Simulation summary

[PBEsol] Hf2TiSiO8 (I-4m2, No. 119), +3.6% shear deformation between [110] and [001]: lowest optical phonon at the zone centre (negative if imaginary) = 109.6 cm⁻¹, mean electronic relative permittivity = 4.511, long-wavelength refractive index (mean over directions) = 2.124
[optB88-vdW] AsGaSe2Te (R3m, No. 160): formation energy = -0.18 eV per atom
[r²SCAN+rVV10] MgNiCl4, sheet: electron affinity = 5.06 eV
[PBE] In3GaSbAs3 (R3m): density = 5.311 g/cm³, mean distance to the nearest neighbour = 2.634 Å, lattice constant a = 4.381 Å, lattice constant c = 42.91 Å, mean distance from the Sb site to its 4 nearest neighbours = 2.732 Å
[PBE] CaMg4Co (Cmmm, No. 65): formation energy = 0.06 eV per atom
[MACE-MPA-0 (machine-learned potential)] TiSnAs2S2 (Imm2, No. 44): volume = 22.6 Å³ per atom
[PBE] ZrPtGe (F-43m): theoretical band gap = 1.25 eV
[PBE] BaSrRu2O6 (Imm2), -1.6% biaxial strain in the (001) plane: net magnetic moment = 0.38 μB per atom
[MACE-MPA-0 (machine-learned potential)] Pb2ZrTiO6 (I4mm, No. 107): volume = 14.7 Å³ per atom
[PET-OMat-S (machine-learned potential)] PdIn2Cu3Sn2 (Pm): volume = 19.2 Å³ per atom
[PBE] MoReS4 (P-6m2): density of states within about 0.2 eV of the Fermi level = 0.572 states/eV per atom
[PBEsol] ZnSnN2 (R3m, No. 160) (remark: without LO-TO splitting): highest zone-center phonon frequency = 621 cm⁻¹
[PBEsol] wurtzite ZnSe (remark: without LO-TO splitting): highest zone-center phonon frequency = 213 cm⁻¹ [experiment: ZnSe (zinc blende, F-43m): highest zone-centre phonon 205 cm⁻¹ (powder, 300 K, Raman scattering)]
[HSE06] CsCu2I3 (Cmcm), +2.25% biaxial strain in the (010) plane: theoretical band gap = 3.44 eV
[r2SCAN] η2-AlCu (C2/m): volume = 13.7 Å³ per atom [experiment: volume 14.03 Å³/atom (diffraction)]
[PBE] ordered Hf0.5Ti0.5Si2 (Amm2, No. 38), biaxial ε∥ = -2.4%, (010) plane: volume = 14.9 Å³ per atom
[HSE06@PBE] BiSbSe2Te, isolated sheet, biaxial strain ε∥ = +2.25%: ionization potential = 5.96 eV
[WC] MoReS3Se (P-6m2, No. 187), biaxial ε∥ = +3%, (0001) plane: density of states within about 0.4 eV of the Fermi level = 0.496 states/eV per atom
[PBE0] Sc2InAlN4 (I-4m2), -0.8% biaxial strain in the (100) plane: theoretical band gap = 3.28 eV
[LDA] Cu3ZnO4 (Pm-3m, No. 221): density of states within about 0.2 eV of the Fermi level = 0.553 states/eV per atom
[r2SCAN] NaH2N (I-4, No. 82), at p = 2 GPa (remark: doubtful): hole mass (harmonic mean over directions) = 4.829 m_e
[PBEsol] Pd2TeSe (P-6m2): density = 7.468 g/cm³, mean distance to the nearest neighbour = 2.514 Å, lattice constant a = 4.265 Å, lattice constant c = 17.76 Å, mean distance from the Pd site to its first shell of neighbours = 2.521 Å
[PBE] tetragonal Mn2Sb (P4/nmm, No. 129), (001) plane strained biaxially by -2.4%, remaining dimensions unchanged: mean distance to the nearest neighbour = 2.642 Å, shortest distance from Sb to its first shell of neighbours = 2.701 Å, longest distance from Sb to its first shell of neighbours = 2.749 Å
[LDA] B2NP (P-6m2, No. 187): mean electron effective mass = 0.28 electron masses
[RPBE] K2NiF4-type Sr2ZrO4: hole mass (harmonic mean over directions) = 1.554 m_e
[AM05] Ge3Si5 (Pmm2): lowest optical phonon at the zone centre (negative if imaginary) = 79.65 cm⁻¹
[PET-MAD-S 1.6 (machine-learned potential)] ordered PbS0.2Te0.8 (I4/mmm, No. 139): shear modulus (Hill average) = 20.30 GPa, Young's modulus (Hill average) = 52.07 GPa, elastic constant C11 = 67.16 GPa, elastic constant C12 = 44.85 GPa, elastic constant C13 = 7.46 GPa, elastic constant C33 = 105.2 GPa
[rSCAN] PtGeSi (I-4m2, No. 119) (remark: doubtful: it includes the strain energy of another functional's geometry): formation energy = 0.03 eV per atom
[PBE] Cu2NiSe3 (P-6m2, No. 187): density of states within about 0.4 eV of the Fermi level = 0.665 states/eV per atom, spin polarisation near the Fermi level = -15.23 %, largest spin moment on one atom = 0.408 μB
[Tersoff (force field)] wurtzite GaAs (P63mc): volume = 22.6 Å³ per atom [experiment: GaAs (F-43m): volume 22.59 Å³/atom (diffraction)]
[rev-vdW-DF2] VSnSe4 (P-3m1) (remark: doubtful: it includes the strain energy of another functional's geometry): formation energy = -0.44 eV per atom
[MACE-MPA-0 (machine-learned potential)] Co2HfPt2 (I4/mmm, No. 139): bulk modulus = 199 GPa